GGA-PBEsol gives Cd2SeTe in R3m a bulk modulus of 46 GPa. PET-OMat-S (machine-learned potential) predicts that NiTiGe half-Heusler has a bulk modulus of 145 GPa. GGA-PBEsol gives MoP in P-6m2 a bulk modulus of 238 GPa. As measured, it has a bulk modulus of 213 GPa (WC-type hexagonal, powder, 300 K, high-pressure synchrotron XRD). GGA-PBE predicts that rocksalt LiF (pressurized to 10 GPa) has a bulk modulus of 107 GPa. When LiF (Fm-3m) at ambient pressure is measured, the bulk modulus is 66.5 GPa (ultrasonic). GGA-PBEsol predicts that rocksalt TiC in Fm-3m has a bulk modulus of 269 GPa. In the lab, it shows a bulk modulus of 242 GPa (NaCl structure, from elastic constants). PET-OMAD-S (machine-learned potential) gives SrAg in P4/mmm a bulk modulus of 31 GPa. DFT-LDA gives BeTe in F-43m (at 2 GPa) a bulk modulus of 72 GPa. When BeTe (zinc blende (B3), F-43m) at ambient pressure is measured, the bulk modulus is 66.8 GPa (powder, 300 K). PET-MAD-S 1.6 (machine-learned potential) predicts that HgBeS$_2$ in P3m1 has a bulk modulus of 68 GPa.